* SrZrSi2O7 in C2: r2SCAN static k value 11.5
* Rb₂TeS₂ in Cmc2₁, no. 36, (001) plane strained biaxially by +1%: PBEsol (remark: doubtful) static k value 11.7
* Y2LuAlO6 in R-3, -1% biaxial strain in the (10-10) plane: PBEsol static k value 18.7
* LaZrSbO6 in P312: PBEsol static k value 19.2
* SnNa₂F₆ in P3̄1m, no. 162: SG4 static k value 5.2
* B₅P₂As₂Sb in R3m, no. 160: PBEsol static k value 10.4
* CuK₄RbO₂Te in P4/mmm, no. 123: r²SCAN+D4 static k value 6.9
* Cd₂Mg₂STe₃ in Cm, no. 8, (001) plane strained biaxially by -1.2%: PBEsol (remark: doubtful) static k value 9.4
* Al2Se2Te in I41md, -3% uniaxial strain along [100]: r2SCAN static k value 7.6
* PbNa₂Br₄ in Cmmm, no. 65: PBEsol static k value 9.5
* Zn₂ScSbO₆ in R3, no. 146: PBEsol static k value 20.0
* AuLiS in Cmme, no. 67: r2SCAN static k value 9.1
* BiInO3 in Pna21: r²SCAN+D4 static k value 38.5 [measured: BiInO3 (Pnma): static permittivity = 45 (film, impedance analyser)]
* Be₂PN₃ in Cmc2₁, no. 36: PBEsol static k value 8.9
* BaRaPd2O6 in P3m1: PBEsol static k value 14.9
* TeSeO6 in R32, 2 + 2 superlattice: PBEsol (remark: doubtful) static k value 20.6